| Crystal | Symmetry | lab value | Theory | Remark | Energy of formation [eV per atom] |
|---|---|---|---|---|---|
| Al3As2Sb | P3m1, No. 156 | - | revPBE+D3(BJ) | - | -0.22 |
| Sb2Ga2PAs3 | R3m, No. 160 | - | MACE-MPA-0 (machine-learned potential) | - | -0.08 |
| Ni3Fe | Fm-3m, No. 225 | - | BLYP | doubtful: it includes the strain energy of another functional's geometry | 0.03 |
| Ta2NbGe6 | C222, No. 21 | - | DFT-r2SCAN | doubtful: it includes the strain energy of another functional's geometry | -0.25 |
| alpha-quartz SiO2 | P3_121, No. 152 | formation enthalpy = -910.6 kJ/mol, or -3.146 eV/atom (298.15 K, CODATA key value) | DFT-PBEsol | - | -2.85 |
| GeSi2 | Cm, No. 8 | - | DFT-r2SCAN | doubtful: it includes the strain energy of another functional's geometry | 0.01 |
| TaNb3Sb4 | C2 | - | DFT-PBEsol | - | -0.17 |
| HoVGe | Pnma, No. 62 | - | DFT-PBE | - | -0.50 |
| KYZn6P5 | I4mm, No. 107 | - | DFT-PBE | - | -0.34 |
| Mn2Ni4HgGe | R-3m, No. 166 | - | DFT-r2SCAN | doubtful: it includes the strain energy of another functional's geometry | -0.15 |
| YSc2Al2N5 | R3m, No. 160 | - | PET-OMat-S (machine-learned potential) | - | -1.51 |
| TlIn2P3 | P3m1, No. 156 | - | DFT-PBEsol | - | -0.07 |
| Pt3Co2Al5 | C2/m, No. 12 | - | DFT-PBE | - | -0.80 |
| InGaAl2N4 | P1 | - | PBEsol+D3(BJ) | doubtful: it includes the strain energy of another functional's geometry | -1.06 |
| MgCdZn3O5 | R3m, No. 160 | - | DFT (LDA) | doubtful: it includes the strain energy of another functional's geometry | -1.81 |
| TiSn4S9Se | P3m1, No. 156 | - | DFT (LDA) | - | -0.67 |
| KTiHf2O6 | Amm2, No. 38 | - | DFT-PBEsol | - | -2.97 |
| CdMn2Te3 | P3m1, No. 156 | - | MACE-MPA-0 (machine-learned potential) | - | -0.19 |
| MgCd2S2Se | P3m1 | - | SevenNet-0 (machine-learned potential) | - | -0.87 |
| SrMnO3 | Pm-3m, No. 221 | - | DFT-PBEsol | not the ground state | -2.35 |
| Ba2SbTaO6 | Fm-3m | - | DFT (LDA) | - | -2.90 |
| Pd2Ni2GeSi3 | Pm | - | MACE-MPA-0 (machine-learned potential) | - | -0.48 |
| CaF2-type PtAl2 | - | formation enthalpy = -252 kJ/mol (quoted from the de Boer and Pretorius compilations) | WC | doubtful: it includes the strain energy of another functional's geometry | -0.91 |
| 3R-WSe2 | R3m | WSe2 (P63/mmc): formation enthalpy = -185.3 kJ/mol (298 K) | DFT (LDA) | doubtful: it includes the strain energy of another functional's geometry | -0.54 |